How well do first-principles methods describe BaAl2Te4 (P4/nbm)?

Lattice constant a: calculated: HSE06 8.627 Å; r²SCAN 8.652 Å | experiment: 8.516 Å (diffraction)
Volume: calculated: N12 34.52 Å³/atom; HSEsol 34.18 Å³/atom; GGA-PBEsol 33.91 Å³/atom; HSE06 35.74 Å³/atom; MACE-MPA-0 (machine-learned potential) 37.19 Å³/atom; HISS 35.52 Å³/atom; r²SCAN 36.05 Å³/atom; PBEsol+D3(BJ) 31.9 Å³/atom; LDA 32.78 Å³/atom; PET-OMAD-S (machine-learned potential) 33.98 Å³/atom; r²SCANh 35.91 Å³/atom; HSE06+D3 32.83 Å³/atom; r²SCAN+rVV10 35.04 Å³/atom; GGA-PBE 36.31 Å³/atom | experiment: 34.77 Å³/atom (diffraction)
Lattice constant c: calculated: r²SCAN 6.741 Å; HSE06 6.723 Å | experiment: 6.713 Å (diffraction)